Formula; Space group; System; Method; Remark; Result; expt.
orthorhombic BGa3P4; Pmm2; -; QSGW; -; calculated VBM–CBM gap 1.77 eV; -
HfPtAgCu; I-4m2; -; PET-MAD-S 1.6 (machine-learned potential); -; average volume per atom 15.9 Å³ per atom; -
cubic Cu3PSe4; P-43m; -; DFT-HSE06; doubtful; calculated lowest direct bandgap 0.701 eV; Cu3PSe4 (Pmn21): band gap = 1.35 eV (optical band gap)
tetragonal C5NV3Zr3; P4/mmm; -; DFT-PBEsol; -; "N(E) within ~0.4 eV of EF 0.531 states/eV per atom; maximum site-projected spin moment 0.238 Bohr magnetons"; -
monoclinic ordered InP0.4As0.6; Cm; at 3 GPa; r2SCAN+D3(BJ)-ATM; -; average volume per atom 25.9 Å³ per atom; -
luzonite AsCu3S4; -; +1% axial strain in the [100] direction; MACE-MPA-0 (machine-learned potential); without LO-TO splitting; highest Γ-point phonon frequency 287 cm⁻¹; -
monoclinic ordered Sn0.5Si0.125Ge0.375; Cm; +1% uniaxial deformation along [001], cell otherwise fixed; DFT-PBEsol; -; lowest ω_opt(Γ) (< 0 if imaginary) 36.60 cm⁻¹; -
orthorhombic AgAlInZr; Pmmm; -; DFT (LDA); without LO-TO splitting; highest Γ-point phonon frequency 292 cm⁻¹; -
LaSeS; Cm; -; DFT-PBEsol; -; "polycrystalline transverse sound velocity 2.038 km s⁻¹; Debye temperature ΘD from the average sound velocity 226.7 K"; -
monoclinic HfO6SnZn2; P21/c; -; DFT-PBEsol; -; average volume per atom 11.1 Å³ per atom; -
orthorhombic ordered Mg0.75Zn0.25O; Cmmm; biaxially strained by +3.6% in the (001) plane; SCAN0; -; calculated VBM–CBM gap 5.86 eV; -
rhombohedral C5Nb2Si2Ti; R3m; same cell size and shape as HfNb2Si2C5; DFT-r2SCAN; without LO-TO splitting; highest Γ-point phonon frequency 725 cm⁻¹; -
rhombohedral Al5As4Bi3In2; R3m; -; PET-OMat-S (machine-learned potential); without LO-TO splitting; highest Γ-point phonon frequency 343 cm⁻¹; -
rhombohedral Hf3Se8Te; R-3m; -; rVV10; -; average volume per atom 27.2 Å³ per atom; -
BaMg; P4/mmm; -; MS1; -; "N(E) within ~0.2 eV of EF 0.841 states/eV per atom; ⟨vF⟩ 5.166 10⁵ m/s"; -
orthorhombic ordered Cs0.5Li0.5AuF4; Imm2; -; HISS+SOC; without LO-TO splitting; highest Γ-point phonon frequency 656 cm⁻¹; -
tetragonal PbSe2; I4/mcm; at 1 GPa; DFT (LDA); -; average volume per atom 25.1 Å³ per atom; -
orthorhombic CN3Nb2Ti2; Amm2; -; optB88-vdW; -; N(E) within ~0.2 eV of EF 0.727 states/eV per atom; -
orthorhombic K2Se2Zn; Ibam; -; MACE-MPA-0+D3(BJ) (machine-learned potential); -; average volume per atom 28.6 Å³ per atom; -
hexagonal GeSb4Te7; -; -; rVV10; -; average volume per atom 33.1 Å³ per atom; -
monoclinic Cd2O4Si; C2/m; -; DFT-HSE06; -; average volume per atom 10.9 Å³ per atom; -
Ge3Si2C; I-4m2; -; GFN1-xTB (tight binding); -; "N(E) within ~0.2 eV of EF 0.050 states/eV per atom; GH 40.58 GPa; Young's modulus E in the Hill approximation 106.6 GPa; c11 158.4 GPa; c12 57.09 GPa; c13 71.64 GPa"; -
Sc2Bi3Sb3S12; R3; -; SevenNet-l3i5 (machine-learned potential); -; "GH 12.05 GPa; Young's modulus E in the Hill approximation 32.20 GPa; highest Γ-point phonon frequency of the simulation cell 325.0 cm⁻¹; energy of mixing ΔE_mix (reference states: ScBi3S6 and ScSb3S6, both in space group R-3) 2.736 meV atom⁻¹; VRH Poisson's ratio 0.336; longitudinal acoustic velocity (polycrystalline average) 3.273 km s⁻¹"; -
monoclinic ordered LiGeAs0.5P0.5; Pm; -; RPA@r2SCAN; doubtful: the cell and its end members may not have kept one structure; energy of mixing ΔE_mix (reference states: LiGeP and LiGeAs, both in space group R3m) 7.697 meV atom⁻¹; -